Computed values

Formula	Symmetry	Case	experimental value	Method	V/N [Å³/atom]
N2SrZr	No. 122	4.5 GPa	-	r²SCAN-L	16.8
magnesium indium sulfide	No. 186	-	MgIn2S4 (Fd-3m): volume = 21.80 Å³/atom (diffraction)	r²SCAN+D3(BJ)	23.3
cinnabar (HgS)	P3221	-	volume = 23.55 Å³/atom (diffraction)	SevenNet-0+D3(BJ) (machine-learned potential)	24.0
alpha-silver aluminate	-	+1.5% [11-20] uniaxial strain	unstrained AgAlO2 (P63/mmc): volume = 11.09 Å³/atom (diffraction)	r2SCAN meta-GGA	11.1
Ag10AlCd	C2/m	-1.5% biaxial strain in the (010) plane	-	PET-OMAD-S (machine-learned potential)	16.5
LaPPd	No. 194	-	-	vdW-DF3-opt2	20.9
Sc5Ag4Zn	P4/mmm	-3% uniaxial strain along [110]	-	PET-OMAD-S (machine-learned potential)	18.9
AsIrLaPRu	No. 21	-	-	HISS	18.3
Ag2ZnSnS4	I-42m	at 3 GPa	-	DFT (PBEsol)	21.3
Pd5SnAs2	Immm	-	-	MACE-MPA-0 (machine-learned potential)	17.5
C8H6N2O2Te4	No. 2	-	-	rVV10	14.6
TaNb5C3Te6	Cm	-	-	r²SCAN+D3(BJ)	20.0
FeCo2Ir2ZnGa2	P4mm	-	-	DFT (PBEsol)	12.4
C10H8Br2F2Sb2Pt	No. 2	-	-	HSE06+D3	14.1
Ni2Pd	No. 164	-	-	DFT (PBEsol)	12.0
Cl6Cs2IrNa	No. 225	-	-	SevenNet-l3i5 (machine-learned potential)	28.8